DFT results

Within PET-MAD-S 1.6 (machine-learned potential), B4N2PAs in R3m, #160 ([0001] axis strained uniaxially by -1.5%) is found to have an energy relative to the unstrained structure of 3.764 meV per atom and a σ (uniaxial, tension positive) of -8.852 GPa. Within rigid-ion Morse (force field), manganese metasilicate in R-3, #148 is found to have a bulk modulus of 163 GPa. Experiment gives MnSiO3 (clinopyroxene P21/c) a bulk modulus of 102 GPa. SrP in P-62m was studied in DFT (PBEsol) (remark: without LO-TO splitting), where its ω_max(Γ) equals 424 1/cm. Within DFT (r2SCAN), W3VGeSi7 in P4mm is found to have a formation energy per atom of -0.3 eV per atom. lithium azide in R-3m, #166 was studied in mBJ, where its CBM effective mass equals 2.63 m0. Rh2Al2Sn in P-3m1, #164 (in the unit cell of Rh2In2Sn) was studied in optB86b-vdW, where its electronic density of states near the Fermi level (within about 0.2 eV) equals 0.498 states/eV per atom. Within hybrid DFT (HSE06), Mg2GaBiO6 in R3, #146 is found to have a calculated band gap of 2.9 eV. indium(I) sulfide in Cmcm, #63 (biaxially strained by -1.5% in the (001) plane) was studied in hybrid DFT (HSE06), where its calculated band gap equals 0.0 eV. Within vdW-DF2, Na3Au3H4F2 in Cm is found to have a hole conductivity effective mass (directional harmonic mean) of 2.551 m0. Within DFT (PBEsol), B4 magnesium selenide (biaxially strained by -2.4% in the (10-10) plane) is found to have a lowest ω_opt(Γ) (< 0 if imaginary) of 51.20 1/cm, a mean phonon thermal conductivity κph at a temperature of 300 K of 13.48 W/m·K, a κph(300 K) perpendicular to the c axis of 12.78 W/m·K, a lattice thermal conductivity κL along c at 300 K of 14.88 W/m·K and an average lattice thermal conductivity of the isotopically pure crystal at 300 K of 14.23 W/m·K. Al3PSb2 in P3m1 (at 1.5 GPa) was studied in r²SCAN0, where its calculated direct gap Eg,dir equals 1.976 eV. Within hybrid DFT (HSE06), Nb4Cr in R-3m, #166 is found to have a lowest ω_opt(Γ) (< 0 if imaginary) of 161.4 1/cm. Within DFT (PBEsol), BaCaSbF in P4/nmm, #129 is found to have a formation energy per atom of -2.1 eV per atom. Within DFT (r2SCAN), Rb2YScS4 in P-3m1, #164 is found to have a formation energy per atom of -2.1 eV per atom. Within TASK, P4Se4Br3Cl in Cm, #8 is found to have a hole conductivity effective mass (directional harmonic mean) of 1.302 m0. Within DFT-LDA, Sr5Te4Se in C2/m, #12 (remark: doubtful: it includes the strain energy of another functional's geometry) is found to have a formation energy per atom of -1.8 eV per atom. Within N12, In2AlP2As in P3m1, #156 ((0001) in-plane biaxial strain of +1%, no out-of-plane cell relaxation) is found to have an energy relative to the unstrained structure of 2.495 meV per atom and a mean in-plane normal stress in the tension-positive convention of 1.687 GPa. AlGaN2 in Cm, #8 was studied in DFT-LDA, where its excess enthalpy over a mechanical mixture of P63mc AlN and P63mc GaN equals 6.045 meV per atom. Zr2Bi in I4/mmm, #139 was studied in DFT (PBEsol) (remark: without LO-TO splitting), where its ω_max(Γ) equals 245 1/cm. Within r²SCAN+D3(BJ), alpha-arsenic telluride in C2/m, #12 (biaxially strained by -1% in the (001) plane) (remark: without LO-TO splitting) is found to have an ω_max(Γ) of 204 1/cm. In experiments on unstrained As2Te3 (alpha, monoclinic, C2/m), the highest zone-centre phonon is 200 cm⁻¹ (powder, 300 K, Raman spectroscopy). Ta3WO6 in R3 was studied in DFT (r2SCAN), where its density equals 12.14 g/cm³, its ⟨dNN⟩ equals 2.100 Å, its unit-cell edge length a equals 4.813 Å, its lattice constant c equals 16.83 Å and its mean separation ⟨d⟩ between tantalum and its 6 closest neighbors equals 2.124 Å. CsLi2Sb in R-3m, #166 was studied in MACE-MPA-0+D3(BJ) (machine-learned potential) (remark: without LO-TO splitting), where its ω_max(Γ) equals 405 1/cm. Cu2CrBr6 in R-3, #148 was studied in r²SCAN+rVV10, where its electronic density of states near the Fermi level (within about 0.2 eV) equals 0.757 states/eV per atom, its spin polarization near EF equals -98.83 % and its largest on-site spin moment equals 2.939 Bohr magnetons. Within r²SCAN+rVV10, RbLaPbF6 in P3, #143 is found to have a hole conductivity effective mass (directional harmonic mean) of 3.855 m0.